Formula, Symmetry, Case, observed, Theory, V/N [Å³/atom]
pyrite-type TiO2, No. 205, -, TiO2 (P42/mnm): volume 10.39 Å³/atom (diffraction), PBEsol, 9.5
β-NaS, -, -, NaS (R-3m): volume 26.23 Å³/atom (diffraction), PET-OMAD-S (machine-learned potential), 21.7
Ga2 Sn1 Te4, No. 119, pressurized to 4 GPa, -, LDA, 26.1
Ni5Ge3, C2/c, -2% biaxial strain in the (100) plane, -, PBEsol, 11.8
Nb4As3P, C2, +0.8% biaxial strain in the (010) plane, -, PBEsol, 16.9
Ge2Si, Imm2, -, -, r²SCAN, 21.9
ordered CsGeBr1.5I1.5, No. 47, pressurized to 1 GPa, -, MACE-MPA-0 (machine-learned potential), 38.2
O8 Si2 Sn1 Ti1, No. 143, pressurized to 3 GPa, -, PBEsol, 17.4